DFT (r2SCAN) run on Ca2As in I4/mmm finished: enthalpy of formation = -1.12 eV per atom
DFT (r2SCAN) run on ScCoAs in Pnma finished: enthalpy of formation = -0.93 eV per atom
r2SCAN+rVV10 run on Tl₄PbSe₄ in P2₁/c finished: enthalpy of formation = -0.39 eV per atom
DFT (r2SCAN) run on sodium diselenide (Na₂Se₂) in P6₃/mmc finished: enthalpy of formation = -1.00 eV per atom; vs measured: formation enthalpy -1.005 eV/atom (reaction calorimetry in liquid ammonia)
r2SCAN+rVV10 run on RbKO in P6̄2m finished: enthalpy of formation = -1.16 eV per atom
DFT (r2SCAN) run on MoPt2-type VPt₂ finished: enthalpy of formation = -0.60 eV per atom; vs measured: formation enthalpy -111.6 kJ/mol (direct synthesis calorimetry at 1473 K)
DFT-PBE run on AgCuF₈ in Imm2 finished: enthalpy of formation = -0.87 eV per atom
r2SCAN+rVV10 run on Rb4MoO4(O2) in P1 finished: enthalpy of formation = -1.84 eV per atom